Calculated properties

Crystal & Space group & Case & Theory & Result & experiment \\
\hline
MnNiSn$_4$ & #140 & - & r2SCAN+rVV10 & volume 20.2 Å³/atom & - \\
Tc3N2 & P3m1 & - & r2SCAN & net magnetic moment 0.00 μB/atom & - \\
NbHSe$_2$ & #160 & - & vdW-DF-cx & volume 16.5 Å³/atom & - \\
MgCo$_2$Ni$_2$B$_4$ & #115 & - & PBE & density 5.97 g/cm³; energy above competing phases 102 meV/atom; cohesive energy 5.38 eV/atom; states at Fermi level 0.38 per eV per atom & - \\
La2SbAsTe & P4/nmm & - & r2SCAN & calculated band gap 0.00 eV & - \\
K$_2$MoBr$_4$ & #123 & - & r2SCAN+U+rVV10 & largest atomic moment 2.86 μB; magnetisation 0.00 T; lead of parallel spins over the best other order -68 meV per magnetic atom & - \\
Ni$_3$(TeO$_3$)$_2$Br$_2$ & #166 & - & r2SCAN+rVV10 & density 5.21 g/cm³; cohesive energy 4.02 eV/atom & - \\
K2PtH6 & Fm-3m & - & HSE06 & calculated least direct gap 5.17 eV & - \\
FeTiI$_4$ & #164 & - & r2SCAN+U+rVV10 & volume 33.3 Å³/atom & - \\
Li2CuO2 & C2/m & - & r2SCAN & largest atomic moment 0.63 μB & Li2CuO2 (Immm): ordered moment = 0.92 μB (for Cu, very low temperature) \\
MnPtF$_6$ & #225 & - & r2SCAN & volume 15.7 Å³/atom & MnPtF6 (R-3): volume = 13.30 Å³/atom (diffraction) \\
CeB3CN3 & P-62c & - & PBE & calculated band gap 0.19 eV & - \\
zinc chloride (ZnCl$_2$) & #122 & - & r2SCAN+rVV10 & calculated least direct gap 4.60 eV & - \\
ordered BaZrTe$_{0.75}$Se$_{2.25}$ & #6 & - & r2SCAN+D3 & net magnetic moment 0.00 μB/atom & - \\
chalcopyrite magnesium germanium arsenide & - & - & HSE06 & calculated band gap 1.50 eV & - \\
Cr2GaN & P63/mmc & - & r2SCAN+rVV10 & formation energy -0.50 eV/atom & - \\
PdRh2TiTe6 & P-31c & - & r2SCAN & density 7.64 g/cm³; energy above competing phases 50 meV/atom; cohesive energy 3.84 eV/atom; states at Fermi level 0.51 per eV per atom & - \\
Na$_3$BiO$_4$ & #31 & - & r2SCAN & volume 16.7 Å³/atom & Na3BiO4 (P2/c): volume = 13.08 Å³/atom (diffraction) \\
Ca$_5$Al$_2$As$_2$S$_5$ & #156 & - & r2SCAN & volume 23.2 Å³/atom & - \\
Sc2O2Se & P-3m1 & - & r2SCAN & volume 14.3 Å³/atom & - \\
Re$_5$Os$_2$B$_4$ & #166 & - & r2SCAN & density 17.61 g/cm³; cohesive energy 7.35 eV/atom; states at Fermi level 0.413 per eV per atom & - \\
BaFeO3 & R3m & element: Fe & r2SCAN, contact part & contact hyperfine field at Fe 32.7 T & - \\
CoBeB & #63 & - & PBE & largest atomic moment 0.22 μB; magnetisation 0.12 T; size of the spin polarisation at Fermi level 10 %; lead of parallel spins over the best other order 1 meV per magnetic atom & - \\
KAsF6 & R-3 & - & G0W0 from r2SCAN & least direct gap by G0W0 from r2SCAN 11.19 eV; excess of the least direct gap over the band gap by G0W0 from r2SCAN 0.00 eV & - \\